Simulation summary

PBE run on cubic NaTl2CrF6 (Fm-3m) finished: largest atomic moment = 2.38 μB, magnetisation = 0.22 T, lead of parallel spins over the best other order = 0.0 meV per magnetic atom
r2SCAN run on 3R-Gd2Co7 finished: largest atomic moment = 7.38 μB, magnetisation = 0.38 T, size of the spin polarisation at Fermi level = 68 %; vs measured: Gd2Co7 (phase not stated): saturation moment per atom 0.267 μB (4.2 K, crystalline compound)
r2SCAN run on antiperovskite Mn3RhN finished: largest atomic moment = 3.17 μB, magnetisation = 0.00 T, size of the spin polarisation at Fermi level = 0.0 %, lead of parallel spins over the best other order = -193 meV per magnetic atom
r2SCAN run on cubic Co2TiIn (Fm-3m) finished: largest atomic moment = 1.38 μB, magnetisation = 0.00 T, size of the spin polarisation at Fermi level = 0.0 %, lead of parallel spins over the best other order = -70 meV per magnetic atom
r2SCAN run on rhombohedral Li3Cr3TiO8 (R-3m) finished: largest atomic moment = 2.39 μB, magnetisation = 0.00 T, lead of parallel spins over the best other order = -43 meV per magnetic atom
r2SCAN run on Ta2VIr3 (P63/mmc) finished: largest atomic moment = 0.16 μB, magnetisation = 0.00 T, size of the spin polarisation at Fermi level = 0.0 %, lead of parallel spins over the best other order = -5 meV per magnetic atom
r2SCAN run on L12 Fe3Ga (Pm-3m) finished: largest atomic moment = 2.60 μB, magnetisation = 1.75 T, size of the spin polarisation at Fermi level = 48 %, lead of parallel spins over the best other order = 154 meV per magnetic atom; vs measured: Fe3Ga (Fm-3m): ordered moment 2.5 μB (for Fe)
r2SCAN+U+rVV10 run on Ag2CoI4 (I-42m) finished: largest atomic moment = 2.58 μB, magnetisation = 0.00 T, lead of parallel spins over the best other order = -2 meV per magnetic atom
r2SCAN run on Li2CoTiO4 (C2) finished: largest atomic moment = 2.47 μB, magnetisation = 0.00 T, lead of parallel spins over the best other order = -89 meV per magnetic atom
r2SCAN+rVV10 run on monoclinic BaCrSe3 (P21) (remark: the magnetic order is undecided) finished: largest atomic moment = 2.89 μB, magnetisation = 0.25 T, lead of parallel spins over the best other order = 0.0 meV per magnetic atom
r2SCAN run on hexagonal KYb3N (P63/mmc) finished: largest atomic moment = 0.04 μB, magnetisation = 0.01 T, size of the spin polarisation at Fermi level = 11 %, lead of parallel spins over the best other order = 2 meV per magnetic atom
r2SCAN+U run on tetragonal BeCo4O5 (I-4m2) finished: largest atomic moment = 2.43 μB, magnetisation = 0.00 T, lead of parallel spins over the best other order = -85 meV per magnetic atom
r2SCAN+rVV10 run on KLaTc2O6 (R-3) finished: largest atomic moment = 1.53 μB, magnetisation = 0.00 T
r2SCAN run on K9Rh2O9 (C2/m) finished: largest atomic moment = 1.30 μB, magnetisation = 0.00 T, lead of parallel spins over the best other order = -25 meV per magnetic atom
r2SCAN run on monoclinic NH4Cu2F5 (Cc) finished: largest atomic moment = 0.75 μB, magnetisation = 0.00 T, lead of parallel spins over the best other order = -20 meV per magnetic atom
r2SCAN+rVV10 run on Na4Fe2OsAs4 (I-42m) finished: largest atomic moment = 2.79 μB, magnetisation = 0.00 T, size of the spin polarisation at Fermi level = 0.0 %, lead of parallel spins over the best other order = -51.3 meV per magnetic atom